formula  space group  case  method  remark  volume [Å³/atom]  measured
Co<sub>3</sub>NbB<sub>2</sub>  P6/mmm, No. 191  -  PBEsol  -  9.6  -
CuSrAs  P6<sub>3</sub>/mmc, No. 194  -  r²SCAN  -  22.4  -
Al<sub>4</sub>CuIr<sub>2</sub>  R-3m, No. 166  +1.5% biaxial strain in the (0001) plane  PET-OMAD-S (machine-learned potential)  -  14.8  -
Ni<sub>6</sub>CoW  P4/mmm, No. 123  -  HSE06  -  11.3  -
VZr<sub>2</sub>Ge<sub>6</sub>  C222, No. 21  -  HSE06  -  16.7  -
Ga<sub>4</sub>Mn<sub>2</sub>Sc  I4/mmm, No. 139  -  r2SCAN+rVV10  -  15.3  -
geikielite (TiMgO<sub>3</sub>)  R-3, No. 148  -4.5% uniaxial strain along [0001]  SevenNet-l3i5+D3(BJ) (machine-learned potential)  -  10.0  unstrained TiMgO3 (R-3): volume = 10.26 Å³/atom (diffraction)
Cu<sub>5</sub>Cr  P4/mmm, No. 123  -  r²SCAN  not the ground state; doubtful  11.4  -
B20 RhGe  P2<sub>1</sub>3, No. 198  -  PBEsol  -  14.4  RhGe (Pnma): volume = 15.01 Å³/atom (diffraction)
PbY<sub>3</sub>C  Pm-3m, No. 221  +0.8% biaxial strain in the (110) plane  PET-MAD-S 1.6 (machine-learned potential)  -  24.0  -
WRuO<sub>5</sub>  Amm2, No. 38  -  PBEsol  -  12.8  -
KB<sub>2</sub>BiO<sub>6</sub>  R-3, No. 148  -  SevenNet-0 (machine-learned potential)  -  14.2  -
C<sub>5</sub>H<sub>3</sub>Cl<sub>2</sub>HgI<sub>2</sub>P  C2/c, No. 15  -  MACE-MPA-0+D3(BJ) (machine-learned potential)  -  21.4  -
GeAsS3  C2/m  -  LDA  -  21.5  -
BiSc<sub>2</sub>LiO<sub>6</sub>  R3, No. 146  -  r2SCAN+rVV10+SOC  -  11.8  -
Zn<sub>2</sub>Hg<sub>4</sub>SeTe<sub>5</sub>  Cm, No. 8  -  r²SCAN  -  32.1  -
Pt2Co5Ni3  P3m1  -  r²SCAN  -  11.9  -
Ga5AlB2N8  P3m1  -  HSE06  -  9.9  -
Pt3TeS3Se2  P3m1  -2% biaxial strain in the (0001) plane  r2SCAN+D3(BJ)  -  20.2  -
monoclinic CuAgAl2Te4  C2, #5  -  PBEsol  -  28.4  -
SrNiPb3  I4mm  -  r²SCAN  -  27.3  -
B2 RhGa  Pm-3m  -  PET-OMat-S (machine-learned potential)  -  14.0  volume = 13.55 Å³/atom (diffraction)
SnTl<sub>4</sub>Ca<sub>5</sub>  P4/mmm, No. 123  -  PBEsol  -  27.8  -
AlNb<sub>4</sub>  Fmmm, No. 69  -  PET-OMat-S (machine-learned potential)  -  17.8  -